DFT results

crystal; space group; case; theory; remark; result; experimental value
BaH2; Pnma; -; GGA-PBE; -; atomic volume 19 A^3/atom; volume = 18.54 Å³/atom (diffraction)
rhombohedral antimony; -; ε_biax = +0.75% in the (0001) plane; DFT-LDA; -; "energy difference ΔE with respect to the unstrained lattice 0.810 meV/atom; half-trace of the in-plane stress tensor (compression negative) 0.761 GPa"; -
HfTaC₂; R3̄m; -; optB88-vdW; -; calculated electronic band gap 0.0 eV; -
ordered W₀.₇₅Mo₀.₂₅Ge₀.₂₅Si₁.₇₅; Cm; ε_biax = +1.2% in the (001) plane; DFT-LDA; -; density of states within about 0.4 eV of the Fermi energy 0.154 states/eV per atom; -
Hf₆Co₇Ga₁₆; Fm3̄m; -; GGA-PBE; -; net spin moment 0.0 μ_B/atom; -
Nb2Se5; Pmmn; -; GGA-PBE; doubtful: it includes the strain energy of another functional's geometry; formation energy per atom -0.4 eV atom⁻¹; -
hcp palladium; -; ε_biax = -2% in the (101̄0) plane; GFN1-xTB (tight binding); -; frequency of the lowest Γ-point optical mode (negative values denote imaginary frequencies) 54.88 cm^-1; -
ordered In₀.₄Ga₀.₄Al₀.₂P; Cm; ε_biax = -1% in the (010) plane; GGA-PBEsol; -; "maximum distance from P to its first-shell neighbors 2.531 angstrom; ε⊥ (normal to the (010) plane) 0.671 %"; -
CoNi3Si8; P4/mmm; +2.25% shear strain between [110] and [001]; GGA-PBEsol; -; "density of states within about 0.4 eV of the Fermi energy 0.183 states/eV per atom; energy difference ΔE with respect to the unstrained lattice 2.189 meV/atom; shear stress 2.447 GPa"; -
PdBi₂S₆; C2/m; -; DFT-LDA; -; atomic volume 23 A^3/atom; -
TiNbCN; P4/mmm; -; GGA-PBE; -; "density of states within about 0.2 eV of the Fermi energy 0.391 states/eV per atom; average electron speed at the Fermi level 7.053 10⁵ m/s; directionally averaged bare plasma frequency 7.064 eV; intraband plasma frequency ωp (E ∥ ab) 6.877 eV; intraband plasma frequency ωp (E ∥ c) 7.424 eV; bulk resistivity × MFP, directional mean 7.055 10⁻¹⁶ Ω m²"; -
RuAsP; Pmn21; -; PBE0; -; calculated Eg (direct) 2.270 eV; -
Pb2ZrTiO6; P4/mmm; at 2.5 GPa; r²SCAN+rVV10; -; reciprocal of the direction-averaged inverse hole effective mass 0.454 mₑ; -
ordered Zn₂Ge₀.₅Si₀.₅O₄; P3m1; -; mBJ; -; calculated electronic band gap 4.2 eV; -
Y₃GaN₄; Cmmm; at the lattice parameters of Y₃InN₄; AM05; -; calculated Eg (direct) 0.578 eV; -
Zn₂TiGeO₆; R3; -; MACE-MPA-0 (machine-learned potential); -; atomic volume 11 A^3/atom; -